Calculated properties

r²SCAN run on Cu4Al2InBS8 in C2, +1% biaxial strain in the (001) plane finished: electron band mass = 0.24 mₑ
r²SCAN+D3(BJ) run on C26H26I2N2S3 in P-1 finished: electron band mass = 1.68 mₑ
PBEsol+D3 run on Al₆Te₂Se₃S in P3m1, biaxially strained by -2% in the (0001) plane finished: electron band mass = 0.46 mₑ
TASK run on ZnTe in P6₄22, (101̄0) in-plane biaxial strain of -3%, no out-of-plane cell relaxation finished: electron band mass = 0.24 mₑ [experiment: unstrained ZnTe (F-43m): electron mass = 0.13 m_e]
SCAN run on Cs2PbZn2S4 in C2/m finished: electron band mass = 0.50 mₑ
TASK run on MgY₂SiO₆ in R3̄ finished: electron band mass = 1.21 mₑ
AM05 run on Zn₃SSe₂ in P3m1 finished: electron band mass = 0.13 mₑ
LDA run on AgNaIn₂Se₄ in I4̄2m (remark: doubtful: the gap is so narrow that the bands may be inverted) finished: electron band mass = 0.07 mₑ